Simulation summary

Q: What does HSE06 give for CsCl-type MgY?
A: The average volume per atom is 28 Å3/atom.
Measurements on it find a volume of 27.37 Å³/atom (diffraction).

Q: What does PBEsol give for MnAg$_{4}$ZnAl$_{2}$ (P4/mmm)?
A: The average volume per atom is 16 Å3/atom.

Q: What does r2SCAN give for BaSrZn$_{4}$Bi$_{4}$ (Pmmn) (2 + 2 superlattice)?
A: The average volume per atom is 28 Å3/atom.

Q: What does r2SCAN give for TiNiPt$_{2}$Ga$_{2}$ (Amm2)?
A: The average volume per atom is 14 Å3/atom.

Task: estimate the PET-OMat-S (machine-learned potential) result for CaNiSnGe$_{2}$ (I4mm).
Answer: average volume per atom 21 Å3/atom

Task: estimate the SCAN result for NaLiTa$_{2}$O$_{6}$ (R3) (2 + 2 superlattice).
Answer: average volume per atom 11 Å3/atom

Q: What does MACE-MPA-0 (machine-learned potential) give for CrFeSi$_{2}$ (Fm-3m)?
A: The average volume per atom is 11 Å3/atom.

Q: What does PBEsol give for V$_{4}$W$_{2}$MnFe (Pmm2)?
A: The average volume per atom is 13 Å3/atom.